Computed values

1. Ge2PBr, sheet: SCAN ionization energy 5.71 eV
2. theta-tantalum(III) nitride (P$\bar{6}$m2, hexagonal): DFT-PBE volume per atom 10.9 Å³/atom [experiment: volume = 10.78 Å³/atom (diffraction)]
3. cubic Li$_2$AgBi (F$\bar{4}$3m, cubic), +0.5% uniaxial strain along [001]: PET-OMat-S (machine-learned potential) volume per atom 20.1 Å³/atom [experiment: unstrained Li2AgBi (F-43m): volume = 19.10 Å³/atom (diffraction)]
4. rhombohedral MgCdZn$_4$O$_6$ (R3, rhombohedral): CHGNet 0.3.0 (machine-learned potential) lowest Γ-point phonon frequency excluding acoustic modes (imaginary reported as negative) 72.30 1/cm
5. beta-cupric selenide, +1.6% biaxial strain in the (001) plane: PET-OMAD-S (machine-learned potential) volume per atom 19.4 Å³/atom [experiment: unstrained CuSe (P63/mmc): volume = 19.31 Å³/atom (diffraction)]
6. anhydrite (anhydrous calcium sulfate), -1.6% biaxial strain in the (001) plane: AM05 harmonic mean of the directional hole effective masses 3.279 m₀
7. monoclinic ScGaS$_2$Se (P2/m, monoclinic): PET-OMat-S (machine-learned potential) (remark: without LO-TO splitting) top zone-centre optical mode 355 1/cm
8. cubic thallium monochloride (F$\bar{4}$3m, cubic): DFT (r2SCAN) volume per atom 44.9 Å³/atom [experiment: TlCl (Pm-3m): volume = 29.68 Å³/atom (diffraction)]
9. cubic Zr$_4$Co$_7$Ge$_6$ (Im$\bar{3}$m, cubic), +1% uniaxial strain along [110]: PET-OMAD-S (machine-learned potential) E(ε) − E(0) 1.159 meV per atom, tension-positive uniaxial stress 2.653 GPa
10. tetragonal RbKMnF$_4$ (I4mm, tetragonal): PBEsol+U volume per atom 17.0 Å³/atom
11. orthorhombic In$_2$Ga$_4$AlN$_7$ (Imm2, orthorhombic): PET-OMat-S+D3(BJ) (machine-learned potential) compression modulus 162 GPa
12. cubic chromium(III) nitride (Fm$\bar{3}$m, cubic), on the lattice of NbN: DFT-PBE DOS near E$_F$ (about ±0.2 eV) 0.539 states/eV per atom, spin polarization P close to the Fermi level 79.73 %, max. atomic spin moment m$_s$ 3.090 Bohr magnetons [experiment: unstrained CrN (Fm-3m): ordered moment = 2.4 μB (for Cr, in the orthorhombic phase below the Néel point, by neutron diffraction)]
13. tetragonal TlInSSe (P4/mmm, tetragonal), at 0.5 GPa: DFT-PBE volumetric change -0.931 %
14. ThZn2 (P6/mmm): PET-OMat-S (machine-learned potential) volume per atom 21.7 Å³/atom [experiment: volume = 21.71 Å³/atom (diffraction)]
15. hexagonal MoTiN$_2$ (P$\bar{6}$m2, hexagonal): r2SCAN+SOC computed electronic band gap 0.00 eV
16. IrPdGe (P4/nmm): DFT-PBEsol a 3.837 Å, unit cell dimension c 6.276 Å, mass density 13.35 g cm⁻³, average nearest-neighbor distance 2.418 Å
17. monoclinic InScAl$_2$Se$_6$ (Cm, monoclinic): DFT (r2SCAN) formation enthalpy -1.09 eV atom⁻¹
18. monoclinic ordered GeS$_{0.375}$Se$_{0.5}$Te$_{0.125}$ (Pm, monoclinic), +4.5% shear strain between [001] and [010]: DFT (LDA) electron effective mass m* 0.23 m₀
19. CuPt-type In$_{0.5}$Al$_{0.5}$P: DFT-PBE volume per atom 23.5 Å³/atom
20. titanous chloride, freestanding sheet: hybrid DFT (HSE06) ionization energy 6.94 eV
21. orthorhombic VW$_2$CN$_2$ (Amm2, orthorhombic): DFT (LDA) computed electronic band gap 0.00 eV
22. antimony(III) iodide, freestanding sheet: PET-MAD-S 1.6+D3(BJ) (machine-learned potential) average in-plane Young's modulus Y$_{2D}$ 14.79 N/m
23. monoclinic LaVMo$_2$ (P2/m, monoclinic): PET-OMat-S (machine-learned potential) G$_{Hill}$ 29.71 GPa, VRH Young's modulus 80.00 GPa, polycrystalline Poisson's ratio ν (Hill average) 0.347, speed of sound (longitudinal, polycrystalline) 4.006 km s⁻¹, v$_t$ (polycrystal) 1.941 km s⁻¹, Θ$_D$ (elastic) 238.9 K
24. rhombohedral Al$_2$CS (R3m, rhombohedral): DFT-PBEsol harmonic mean of the directional hole effective masses 0.482 m₀